DFT results

r2SCAN+rVV10 run on VRuIrGa (space group F-43m), at 4.5 GPa finished: magnetization M = 0.3 μ_B/atom
r2SCAN run on Ta2Ti3C2N3 (space group P3m1) finished: magnetization M = 0.2 μ_B/atom
r2SCAN+rVV10 run on CrSbF6 (space group R-3), on the lattice of MoSbF6 finished: magnetization M = 0.4 μ_B/atom
rev-vdW-DF2 run on FeMn4Ge3 (space group P4/mmm) finished: magnetization M = 0.9 μ_B/atom; vs measured: Mn0.8Fe0.2Ge0.6 (alloy, P63/mcm): saturation moment per atom 1.469 μB (saturation moment per metal atom)
HISS run on BaRhSbO6 (space group P312) finished: magnetization M = 0.2 μ_B/atom
mBEEF run on antiperovskite Mn3ZnN (space group Pm-3m) finished: magnetization M = 2.1 μ_B/atom
AM05+SOC run on MgVO2 (space group C2/m), -1% uniaxial strain along [100] finished: magnetization M = 0.0 μ_B/atom
r2SCAN run on TiVCo2Bi2 (space group P-4m2) (remark: doubtful) finished: magnetization M = 0.2 μ_B/atom
MS-B86bl run on TiCu7 (space group Fm-3m), on the lattice of TiIr7 (remark: doubtful) finished: magnetization M = 0.2 μ_B/atom
HSE06 run on delafossite CuScO2 (space group R-3m) (remark: doubtful: the cell isn't fully relaxed) finished: magnetization M = 0.2 μ_B/atom
rVV10 run on RuNO2F6 (space group Cmmm), at 4.5 GPa (remark: doubtful: it relaxed to a cell whose proportions differ from the given one's by over 8%) finished: magnetization M = 0.3 μ_B/atom
LDA run on CuPdNi2 (space group P2/m) finished: magnetization M = 0.3 μ_B/atom
HSE06 run on Eu4MgSe2Te3 (space group R3m) finished: magnetization M = 2.8 μ_B/atom
AM05 run on Cr7Ir (space group I4/mmm) (remark: doubtful) finished: magnetization M = 0.3 μ_B/atom
r2SCAN run on RuAu3 (space group P-6m2) (remark: doubtful: the run may have ended in a false, metastable or unconverged electronic or spin state) finished: magnetization M = 0.0 μ_B/atom
PBEsol run on CoNiIn2 (space group P4/mmm) finished: magnetization M = 0.2 μ_B/atom
optB88-vdW run on CuCo5 (space group P-62m) finished: magnetization M = 1.3 μ_B/atom
r2SCAN run on V2MoZn (space group P4/nmm) finished: magnetization M = 0.3 μ_B/atom
DD-RSH-CAM run on Gd2Si2O7 (space group C2/m) finished: magnetization M = 1.3 μ_B/atom
HSE06 run on full-Heusler MnCo2Sn, -1.5% biaxial strain in the (001) plane finished: magnetization M = 1.9 μ_B/atom; vs measured: unstrained MnCo2Sn (Fm-3m): saturation moment per atom 1.27 μB
SCAN run on CrPt3 (space group Pm-3m), on the lattice of CrAu3 finished: magnetization M = 0.9 μ_B/atom; vs measured: CrPt3 (Pm-3m): net moment 0.63 μB/atom (from the magnetisation, on an annealed alloy)
TASK run on CuNb2O6 (space group P-1) (remark: not the ground state) finished: magnetization M = 0.1 μ_B/atom
HSE06 run on Na2TiCrS4 (space group P2/m), on the lattice of Na2TiCrSe4 finished: magnetization M = 0.5 μ_B/atom
HSE06 run on W2V2SSe7 (space group P3m1) finished: magnetization M = 0.2 μ_B/atom
r2SCAN run on Ta2Fe2MoNi (space group C2/m) finished: magnetization M = 0.3 μ_B/atom
r2SCAN run on NaCrTiS4 (space group Cm), at 5 GPa finished: magnetization M = 0.4 μ_B/atom
HSE06 run on Heusler Co2MnGa, +1.6% uniaxial strain along [110] finished: magnetization M = 1.9 μ_B/atom; vs measured: unstrained Co2MnGa (L2_1 full Heusler, Fm-3m): saturation moment per atom 0.975 μB (single crystal, 50 K, vibrating sample magnetometry)
HSEsol run on MnCo2Pb (space group Fm-3m) finished: magnetization M = 1.9 μ_B/atom
r2SCAN+SOC run on VPt (space group Pm-3m) finished: magnetization M = 1.3 μ_B/atom
PBEsol+SOC run on LaPdMnGe2 (space group I-4m2) finished: magnetization M = 0.7 μ_B/atom
rVV10+SOC run on Fe3RuCu2Al6 (space group I4mm) finished: magnetization M = 0.1 μ_B/atom
v2-sregTM run on FeIn2 (space group Fmmm), on the lattice of FeSn2 finished: magnetization M = 0.0 μ_B/atom